DFT results

[DFT (PBEsol)] Si2ZrTiO8 (Pmm2) (remark: doubtful: it includes the strain energy of another functional's geometry): energy of formation = -2.90 eV/atom
[r2SCAN meta-GGA] PtSeTe (P3m1) (remark: doubtful: it includes the strain energy of another functional's geometry): energy of formation = -0.42 eV/atom
[r2SCAN meta-GGA] Ti2SiGe (C2/m): energy of formation = -0.49 eV/atom
[MACE-MPA-0 (machine-learned potential)] Ta3SeS3 (Cm): energy of formation = -0.87 eV/atom
[SCAN] TiCoGe (P31m) (remark: doubtful: it includes the strain energy of another functional's geometry): energy of formation = -0.63 eV/atom
[DFT (PBE)] WMoN2 (Imm2): energy of formation = -0.20 eV/atom
[MACE-MPA-0 (machine-learned potential)] yttrium scandium boride (Y3ScB8) (P6/mmm): energy of formation = -0.62 eV/atom
[DFT (PBE)] Al3PAs2 (P3m1): energy of formation = -0.53 eV/atom
[DFT (PBE)] Ni3CuAuAg3Sn4 (P2/m): energy of formation = -0.01 eV/atom
[DFT (PBEsol)] HfZrTiMoSi8 (P2) (remark: doubtful: it includes the strain energy of another functional's geometry): energy of formation = -0.60 eV/atom
[DFT-LDA] Hf5SiN8 (R-3m) (remark: doubtful: it includes the strain energy of another functional's geometry): energy of formation = -1.97 eV/atom
[PET-OMAD-S (machine-learned potential)] scandium aluminum gallium nitride (Sc2Al3GaN6) (Cm): energy of formation = -1.33 eV/atom
[WC] K4PbO4 (P-1) (remark: doubtful: it includes the strain energy of another functional's geometry): energy of formation = -1.28 eV/atom
[PET-OMat-S (machine-learned potential)] Pt2Pd6SiGe7 (Cm): energy of formation = -0.47 eV/atom
[DFT (PBE)] lanthanum monosilicide (Cmcm): energy of formation = -0.76 eV/atom; vs experiment: LaSi (Pnma): formation enthalpy -130 kJ/mol (298 K)
[r2SCAN meta-GGA] zinc bismuth oxide (ZnBi2O6) (Pmn21): energy of formation = -0.97 eV/atom
[PET-OMat-S (machine-learned potential)] Ti7C2N5 (C2/m): energy of formation = -1.55 eV/atom
[rev-vdW-DF2] Sn2Pt2S4TeSe3, 2D sheet (remark: doubtful: it includes the strain energy of another functional's geometry): energy of formation = -0.27 eV/atom
[PBE+D3(BJ)] magnesium cadmium zinc oxide (Mg3CdZn2O6) (P3m1) (remark: doubtful: it includes the strain energy of another functional's geometry): energy of formation = -2.04 eV/atom
[PBE+D3] magnesium tin oxide (MgSn3O4) (Cm) (remark: doubtful: it includes the strain energy of another functional's geometry): energy of formation = -1.49 eV/atom
[DFT (PBEsol)] vanadium tungsten silicide (VWSi) (P-62m): energy of formation = -0.31 eV/atom
[PBE+D3(BJ)] Bi2Sb4Se6Te3 (C2/m), sheet, 1 layer: energy of formation = -0.16 eV/atom
[DFT (PBEsol)] Al2In2GaAs5 (Pm): energy of formation = -0.30 eV/atom
[PBE+D3(BJ)] 2H-TaS2 (P63/mmc): energy of formation = -1.19 eV/atom; vs experiment: formation enthalpy -354 kJ/mol (powder, Kubaschewski's thermochemical tables)